Calculated properties

We ran DFT-r2SCAN on CoGaSn2Te in P4/mmm (remark: metallic, and in good metals electrons carry most of the heat) and found that its ratio of bulk to shear moduli (K/G) is 1.89, its longitudinal wave velocity is 4.24 km/s, its speed of sound (transverse waves) is 2.36 km/s, its Debye velocity is 2.63 km/s, its Debye temperature θ_D is 275 K and its minimum lattice thermal conductivity is 0.62 W/(m K). When C23H14O3 in P-1 is calculated with r²SCAN+rVV10, the mean atomic volume is 10 Å³/atom. When holmium bismuthide (HoBi) in Fm3̄m is calculated with r²SCAN+rVV10 (remark: 4f levels left out), the computed band gap including spin-orbit coupling is 0.00 eV. As measured, HoBi (Fm-3m) has a band gap of 0 eV (metallic, no gap). We ran r²SCAN+rVV10 on Li₃YTe₃ in R3̄ and found that its energy above the convex hull is 33 meV per atom, its cohesive energy (E_coh) is 3.74 eV atom⁻¹, its calculated density is 4.27 g cm⁻³ and its formation energy per atom including spin-orbit coupling is -1.340 eV atom⁻¹.